Computed values

formula & space group & case & measured & functional & remark & result \\
\hline
LaB6 & Pm-3m & - & density 4.73 g/cm³, a = 4.156 Å (cubic hexaboride, 300 K, neutron powder diffraction) & r²SCAN & - & density ρ 4.725 g/cc; mean nearest-neighbour (NN) spacing 1.860 angstrom; lattice constant a 4.153 angstrom; avg. NN distance at the La site (24 neighbors) 3.052 angstrom \\
tetragonal Ge2TeSe & P4/mmm & +1% uniaxial strain along [110], other dimensions held & - & r2SCAN+rVV10 & - & mean nearest-neighbour (NN) spacing 2.890 angstrom; d_min(Te–first shell) 2.890 angstrom; longest Te–neighbour distance in the first coordination sphere 2.919 angstrom \\
cubic Sc3In & Pm-3m & - & a = 4.46 Å; Sc3In (hexagonal, P63/mmc): density 4.38 g/cm³ & PBEsol & - & density ρ 4.666 g/cc; mean nearest-neighbour (NN) spacing 3.155 angstrom; lattice constant a 4.462 angstrom; avg. NN distance at the In site (12 neighbors) 3.155 angstrom \\
monoclinic SiSe2 & P2_1/c & -1% uniaxial strain along [010] & unstrained SiSe2 (phase not stated): band gap 2.4 eV & HSE06 & - & theoretical band gap E_g 3.2 eV \\
Fe3Sn2 & R-3m & - & - & SevenNet-l3i5 (machine-learned potential) & - & average volume per atom 16 A^3/atom \\
InAlWO6 & P-31c & +1.2% biaxial strain in the (11-20) plane & - & MACE-MPA-0+D3(BJ) (machine-learned potential) & - & strain energy 2.742 meV/atom; direction-averaged in-plane stress σ_ip (positive for tension) 3.210 GPa \\
cubic perovskite BaSiO3 & Pm-3m & - & - & GAM & doubtful & hole effective mass m_h* harmonically averaged over directions 0.994 mₑ \\
trigonal Ti3IrPt2Si3 & P3m1 & - & - & r²SCAN & - & theoretical band gap E_g 0.0 eV \\